Calculations on an atomically thin sheet of tetradymite (Bi$_{2}$Te$_{2}$S) in R-3m, no. 166 (2 monolayers) with DFT-PBEsol yield a VBM depth below vacuum of 5.27 eV.
In experiments on bulk GaAs0.5P0.5 (alloy, F-43m), the band gap is 2.0 eV (300 K). Calculations on the ordered GaAs$_{0.5}$P$_{0.5}$ (010) surface in Cm, no. 8 (d$_{slab}$ = 17.6 Å) with HSE06@PBE yield a calculated energy band gap of 1.81 eV.
Calculations on AuGaGeTe2Se2 in C2 with PBE+D3(BJ) yield a directionally averaged hole effective mass (harmonic mean) of 0.095 m_e.
With DFT-PBEsol, we obtain for ordered In$_{2}$Sc$_{0.5}$Al$_{0.5}$As$_{2}$N in P3m1, no. 156 a formation energy from the elements of -0.20 eV atom⁻¹.